Simulation summary

NiAs-type aluminum phosphide / MACE-MPA-0 (machine-learned potential) / lowest zone-centre optic mode frequency (negative when imaginary): 152.8 cm^-1
LaTaN2Se (space group P4mm, no. 99) / PET-OMat-S (machine-learned potential) / K_0: 103 GPa
TiGe3C4 (space group P3m1, no. 156), at the lattice parameters of TiSi3C4 / GLLB-SC / calculated band-gap energy: 1.34 eV
ordered Cs0.5Rb0.5KSe (space group P4mm, no. 99) / PET-MAD-S 1.6 (machine-learned potential) / atomic volume: 38.6 Å³ per atom
La2Pd2O5 (space group P42/m, no. 84), shear strain of +4.5% between the [001] and [110] directions / r²SCAN50+SOC / calculated band-gap energy: 6.57 eV
InZnF3 (space group Pm-3m, no. 221) / evGW@r²SCAN / calculated band-gap energy: 5.46 eV
BaMg3 (space group P63/mmc, no. 194) / PBEsol / atomic volume: 32.1 Å³ per atom
MgLa2 (space group Cmcm, no. 63), +0.5% equibiaxial strain in (001) / PBEsol / lowest zone-centre optic mode frequency (negative when imaginary): 23.93 cm^-1
SrCuF4 (space group I4/mcm, no. 140) / LDA (remark: doubtful: it includes the strain energy of another functional's geometry) / formation energy from the elements: -3.01 eV per atom
strontium zinc oxide (space group Pnma, no. 62) / PBEsol / ⟨ε_∞⟩: 4.317 / zero-frequency electronic refractive index (directional average): 2.078
ordered OsSi0.75Ge0.25 (space group R3, no. 146) / LDA / calculated E_g^dir: 0.480 eV
C15 YNi2 / PBEsol+DMFT / calculated band-gap energy: 0.00 eV
ZrRuNiMg (space group F-43m) / r2SCAN / theoretical density: 7.362 g cm⁻³ / mean nearest-neighbour distance: 2.722 Å / lattice parameter a: 6.286 Å / avg. NN distance at the Mg site (8 neighbors): 2.722 Å
Na2Rh (space group Fm-3m), at 4 GPa / LDA / net magnetic moment μ: 0.00 μB per atom
Hf4AgSnN2 (space group P-6m2, no. 187) / r2SCAN / bulk resistivity at room temperature: 30.6 μΩ-cm
Au2ZnSnS3Te (space group Cm, no. 8) / r²SCAN+SOC (remark: doubtful: it includes the strain energy of another functional's geometry) / formation energy from the elements: -0.27 eV per atom
D022 titanium trialuminide / r2SCAN / elastic tensor component C13: 50.13 GPa / elastic tensor component C33: 236.2 GPa / elastic tensor component C44: 104.5 GPa / VRH Poisson's ratio: 0.172 / polycrystalline longitudinal elastic wave velocity v_l: 8.464 km s⁻¹ / transverse elastic wave velocity in the polycrystal: 5.325 km s⁻¹ [measured: C13 = 45.5 GPa (tetragonal, single crystal), C33 = 217.5 GPa (tetragonal, single crystal), C44 = 92 GPa (tetragonal, single crystal), Poisson's ratio = 0.16 (single crystal)]
lanthanum arsenate (space group I41/amd, no. 141) / HSE06+BSE (remark: doubtful) / binding energy of the lowest Q = 0 exciton: 0.912 eV / refractive index n at 589 nm with electron-hole interaction: 1.827
Cu2ZnSnSeTe3 (space group Cm, no. 8) / HSEsol (remark: doubtful) / calculated E_g^dir: 0.567 eV
Au4Ge4BiSb3 (space group P3m1, no. 156) / r2SCAN / atomic volume: 22.3 Å³ per atom
rutile ruthenium dioxide / r²SCAN+D3(BJ)-ATM / ρλ along the c-axis: 14.99 10⁻¹⁶ Ω m²
LiCu2BiS4 (space group I-42m, no. 121) / WC / formation energy from the elements: -0.40 eV per atom
ReWCr10 (space group C2/m) / PBEsol (remark: doubtful: it relaxed to a cell whose proportions differ from the given one's by over 8%) / atomic volume: 11.9 Å³ per atom
Al2CS (space group I-42d, no. 122) / r2SCAN / effective mass of electrons: 0.32 m₀